Calculated properties

- monoclinic C6H2Cl2O4 [P21/c], at 1.5 GPa: HSE06+D3(BJ) volume 11 Å³/atom; vs experiment: C6H2Cl2O4 (P21/c) at ambient pressure: volume 12.31 Å³/atom (100 K, diffraction)
- Hf3NbO8 [P-4m2], -1.5% biaxial strain in the (001) plane: DFT-r2SCAN volume 11 Å³/atom
- Ba2FePbO6 [Fm-3m], at 12 GPa: DFT-r2SCAN (remark: not the ground state) net spin moment 0.4 μ_B/atom
- Gd2MoO6 [I-42m]: M06-SX calculated band-gap energy 5.2 eV; vs experiment: Gd2MoO6 (C2/c): band gap 3.28 eV (powder, absorption edge from reflection spectrum)
- Nb2C [P-3m1]: DFT-PBEsol (remark: doubtful) mean carrier speed at the Fermi energy 2.751 10⁵ m/s
- tetragonal Sr2PtAuGa12 [I4/mmm], +3% biaxial strain in the (100) plane, other dimensions held: r²SCAN+SOC average DOS within approximately ±0.4 eV of the Fermi level 0.290 states/eV per atom
- rhombohedral SnCd3SeTe3 [R3m]: PET-OMAD-S (machine-learned potential) softest optical mode frequency at q = 0 (negative if unstable) 10.44 cm-1
- CuMoF6 [P-3]: N12 (remark: doubtful: it includes the strain energy of another functional's geometry) energy relative to the R-3 ordering 234.5 meV/atom
- monoclinic Cd2HgZnSe4 [Pm]: DFT (LDA) (remark: doubtful: it includes the strain energy of another functional's geometry) formation energy -0.4 eV atom⁻¹
- ScPS2Se2 [P1]: evGW0@r²SCAN calculated band-gap energy 2.4 eV
- rhombohedral PdAu [R-3m], +3% biaxial strain in the (11-20) plane, other dimensions held: DFT-r2SCAN mean NN distance 2.855 Å, min. Au–1NN distance 2.855 Å, largest Au–ligand distance in the first coordination shell 2.920 Å
- orthorhombic CN2OSe2 [P212121]: HSE06+D3(BJ) calculated band-gap energy 1.9 eV
- orthorhombic TaPt2Ni [Pmmn]: SCAN (remark: doubtful: it includes the strain energy of another functional's geometry) formation energy -0.8 eV atom⁻¹
- C6H5N3OS [P21], at 2 GPa: PET-MAD-S 1.6+D3(BJ) (machine-learned potential) softest optical mode frequency at q = 0 (negative if unstable) 39.41 cm-1
- orthorhombic Ru3CoPt2Ni2 [Pmmm]: DFT-PBEsol average DOS within approximately ±0.2 eV of the Fermi level 1.447 states/eV per atom, spin polarization near the Fermi level -9.45 %, largest single-site spin moment (m_max) 1.313 μB
- rhombohedral TiIn2AlO6 [R3], -1% biaxial strain in the (0001) plane: LAK net spin moment 0.1 μ_B/atom
- alpha-quartz SiO2 [P3221]: DFT-HSE06 strong-absorption onset (α = 10 μm⁻¹) 9.627 eV, reflectance (589 nm) 3.719 %, refractive index at 589 nm 1.478, imaginary refractive index (589 nm) 0.000, refractive index at 193 nm 1.563, imaginary refractive index (193 nm) 0.000; vs experiment: refractive index 1.544 (quartz, optical frequencies)
- rhombohedral RbRuF6 [R-3m]: PBEsol+U+SOC largest single-site spin moment (m_max) 2.056 μB, maximum absolute site-resolved orbital moment m_orb 0.037 μB
- sillenite Bi12ZrO20: DFT-r2SCAN calculated band-gap energy 2.7 eV
- trigonal BaSb2O6 [P-31m], on the lattice of PbSb2O6: DFT-PBEsol softest optical mode frequency at q = 0 (negative if unstable) 98.91 cm-1, mean clamped-ion dielectric constant 3.599, n∞ (orientational average) 1.897, Δn (ne − no) -0.150
- cubic TaRuFeAl [F-43m]: DFT-PBEsol bulk elastic modulus 248 GPa
- tetragonal YZr2Al4 [I4/mmm]: DFT (LDA) (remark: doubtful: it includes the strain energy of another functional's geometry) formation energy -0.4 eV atom⁻¹
- RuNi3SiGe [P-6m2]: DFT-PBEsol average DOS within approximately ±0.2 eV of the Fermi level 0.627 states/eV per atom
- Y2TiAu6 [P6/mmm]: MACE-MPA-0 (machine-learned potential) (remark: without LO-TO splitting) highest Γ-point phonon frequency 164 cm-1
- tetragonal TaWN [P4/nmm]: DFT (LDA) average DOS within approximately ±0.2 eV of the Fermi level 0.261 states/eV per atom
- bcc Cr, +2.25% shear strain between [001] and [110]: DFT-PBEsol average DOS within approximately ±0.2 eV of the Fermi level 0.695 states/eV per atom, mean carrier speed at the Fermi energy 5.327 10⁵ m/s, strain energy 1.715 meV/atom, σ_shear 2.317 GPa
- hexagonal Ti2N2Se [P63/mmc]: SCAN average DOS within approximately ±0.2 eV of the Fermi level 0.082 states/eV per atom
- LaAgIn5 [P4/mmm], -2.25% biaxial strain in the (001) plane: DFT-HSE06 strain energy 6.701 meV/atom, ⟨σ∥⟩ (tension positive) -2.045 GPa
- orthorhombic Hg5STe4 [Imm2], +2% biaxial strain in the (010) plane: DFT-r2SCAN volume 34 Å³/atom
- NbW3S3Se5 [P3m1], +1% biaxial strain in the (0001) plane: rev-vdW-DF2 average DOS within approximately ±0.4 eV of the Fermi level 0.262 states/eV per atom, strain energy 2.634 meV/atom, ⟨σ∥⟩ (tension positive) 2.279 GPa
- 3R-MoSe2 [R3m]: r²SCAN+D3(BJ) lattice parameter a 3.304 Å, unit-cell edge length c 19.48 Å, D_calc 6.869 g/cm³, mean NN distance 2.525 Å; vs experiment: a = 3.292, c = 19.392 Å (3-layer polytype, powder); MoSe2 (2H, P63/mmc): density 6.98 g/cm³
- monoclinic C10F8 [P21/c], at 1 GPa: HSE06+D3 calculated band-gap energy 4.0 eV